compound & symmetry & system & expt. & method & remark & result \\
\hline
Sr$_{12}$Si$_{3}$GeO$_{4}$ & Pm & - & - & PBEsol & doubtful: the gap is so narrow that the bands may be inverted & CBM effective mass 0.11 mₑ \\
CrGaB2O6 & R-3 & spins up-up-down & - & PBEsol+SOC & - & net spin moment 0.10 Bohr magnetons per atom \\
CaPb$_{3}$ & Pm-3m & - & - & MACE-MPA-0 (machine-learned potential) & - & B$_{0}$ 36 GPa \\
Mo$_{15}$Ru & Pm-3m & - & - & SG4 & - & density of states N(E) averaged over approximately E$_{F}$ ± 0.4 eV 0.793 states/eV per atom \\
TiRhCoPb & F-43m & - & - & HSE06 & not the ground state & ν (Hill average) 0.354; longitudinal wave speed c$_{L}$ in a polycrystal 4.600 km/s; transverse wave speed c$_{T}$ in a polycrystalline solid 2.188 km/s; θ$_{D}$ from the mean sound velocity 292.4 K \\
LiVSe$_{2}$ & R3m & under biaxial strain of +1.5% in the (0001) plane, other dimensions fixed & - & HSE06 & - & nearest-neighbor distance averaged over all atoms 2.536 Å; shortest V nearest-neighbour distance 2.500 Å; maximum first-shell V–neighbour separation r$_{max}$ 2.506 Å \\
C6H4BCl3N2Se & C2/m & - & - & r2SCAN+D3(BJ) & doubtful & harmonic mean of the directional hole effective masses 2.423 mₑ \\
SeS & P1 & at p = 1.5 GPa & - & LDA & - & CBM effective mass 0.85 mₑ \\
CaMoMnP$_{2}$ & I-4m2 & in the unit cell of CaCrMnP$_{2}$ & - & MS-PBEl & - & density of states N(E) averaged over approximately E$_{F}$ ± 0.2 eV 0.496 states/eV per atom; spin polarisation of the electronic states near the Fermi level 4.89 %; highest spin moment of any atom 2.485 Bohr magnetons \\
gamma′-TiCo$_{3}$ & - & biaxially strained by -1.5% in the (110) plane & unstrained TiCo3 (Pm-3m): volume 11.38 Å³/atom (diffraction) & PBEsol & - & V/N 10.9 Å³/atom \\
MnRu$_{2}$As & P4/mmm & up-up-down magnetic order & - & HISS & doubtful & energy relative to the ferromagnetically initialized state -55.89 meV per Mn atom \\
Ag$_{2}$Zn$_{3}$Ga$_{3}$ & R32 & - & - & PBEsol & - & V/N 15.8 Å³/atom \\
scheelite-type ScVO$_{4}$ & I4$_{1}$/a & -2.4% uniaxial deformation along [110], cell otherwise fixed & unstrained ScVO4 (I41/amd): optical gap 3.49 eV (77 K, lowest band of the luminescence excitation spectrum) & HSE06 & - & calculated direct band gap 4.010 eV; E(ε) − E(0) 5.738 meV/atom; uniaxial stress (tension positive) -6.937 GPa \\
AuSbTe$_{2}$ & Amm2 & - & - & PET-MAD-S 1.6 (machine-learned potential) & without LO-TO splitting & highest phonon wavenumber at q = 0 (without LO–TO splitting) 133 cm⁻¹ \\
GeOTe & P2$_{1}$/m & - & - & rev-vdW-DF2 & - & density of states N(E) averaged over approximately E$_{F}$ ± 0.2 eV 0.325 states/eV per atom \\
Co$_{4}$Ni$_{3}$Cu & P2/m & uniaxially strained by -2% along [010] & - & PBEsol & - & a-axis length 4.322 Å; b-axis length 2.391 Å; cell length c 8.153 Å; density 9.495 g cm⁻³; nearest-neighbor distance averaged over all atoms 2.391 Å; shortest Ni nearest-neighbour distance 2.391 Å \\
C$_{4}$H$_{6}$I$_{2}$N$_{2}$Zn & Cmcm & at p = 8 GPa & - & DD-PBE0+SOC & - & calculated energy gap 4.84 eV \\
FeCoNi$_{4}$Zn$_{2}$C$_{2}$ & I4/mmm & - & - & PET-OMat-S (machine-learned potential) & - & B$_{0}$ 205 GPa \\
FeCo$_{2}$Pt$_{4}$Ni & P2/m & biaxially strained by +0.5% in the (100) plane & - & PBEsol & - & maximum first-shell Ni–neighbour separation r$_{max}$ 2.684 Å; strain component in the direction normal to (100) -0.475 % \\
VCo$_{2}$Pt & P4/mmm & - & - & optB86b-vdW+SOC & doubtful & net spin moment 0.21 Bohr magnetons per atom \\
COSe & R3m & - & - & QSGW & - & calculated energy gap 8.13 eV \\
Zr$_{3}$TiSe$_{8}$ & Cmmm & - & - & MACE-MPA-0 (machine-learned potential) & - & frequency of the lowest Γ-point optical mode (negative values denote imaginary frequencies) 12.67 cm⁻¹ \\
spinel CoFe$_{2}$O$_{4}$ & - & - & - & PBEsol & doubtful & V/N 9.2 Å³/atom \\
Y$_{2}$BiTe & R-3m & - & - & r²SCAN & - & a-axis length 4.425 Å; cell length c 21.57 Å; density 7.005 g cm⁻³; nearest-neighbor distance averaged over all atoms 3.117 Å \\
NaCl-type YbAs & - & - & band gap 0 eV (a metal, no gap) & HSE06 & - & calculated energy gap 0.00 eV \\
BaMgPb & P4/nmm & - & - & rVV10 & - & density of states N(E) averaged over approximately E$_{F}$ ± 0.2 eV 0.287 states/eV per atom \\
CaAgTeF & P4/nmm & - & - & WC & - & CBM effective mass 0.20 mₑ \\
TiCo$_{6}$Ge$_{6}$ & P6/mmm & uniaxially strained by -3% along [11-20] & - & PBEsol & - & density of states N(E) averaged over approximately E$_{F}$ ± 0.4 eV 0.809 states/eV per atom; E(ε) − E(0) 10.60 meV/atom; uniaxial stress (tension positive) -9.093 GPa \\
TaMo$_{3}$Se$_{6}$Te$_{2}$ & P3m1 & - & - & mBEEF & - & density of states N(E) averaged over approximately E$_{F}$ ± 0.4 eV 0.232 states/eV per atom; spin polarisation of the electronic states near the Fermi level -2.95 %; highest spin moment of any atom 0.426 Bohr magnetons \\
Sn$_{2}$ZrSe$_{4}$Te$_{2}$ & P-3m1 & - & - & HSE06+D3(BJ) & doubtful: it includes the strain energy of another functional's geometry & heat of formation -0.66 eV per atom \\
HfTa2W8 & C2/m & - & - & r²SCAN & - & density of states N(E) averaged over approximately E$_{F}$ ± 0.4 eV 0.502 states/eV per atom; Hill shear modulus 106.0 GPa; isotropic Young's modulus in the Voigt–Reuss–Hill (VRH) scheme 280.8 GPa; ν (Hill average) 0.325; longitudinal wave speed c$_{L}$ in a polycrystal 4.721 km/s; transverse wave speed c$_{T}$ in a polycrystalline solid 2.405 km/s \\
C$_{10}$ZnMn$_{2}$O$_{10}$ & P-1 & - & - & r2SCAN+rVV10 & - & frequency of the lowest Γ-point optical mode (negative values denote imaginary frequencies) 54.01 cm⁻¹ \\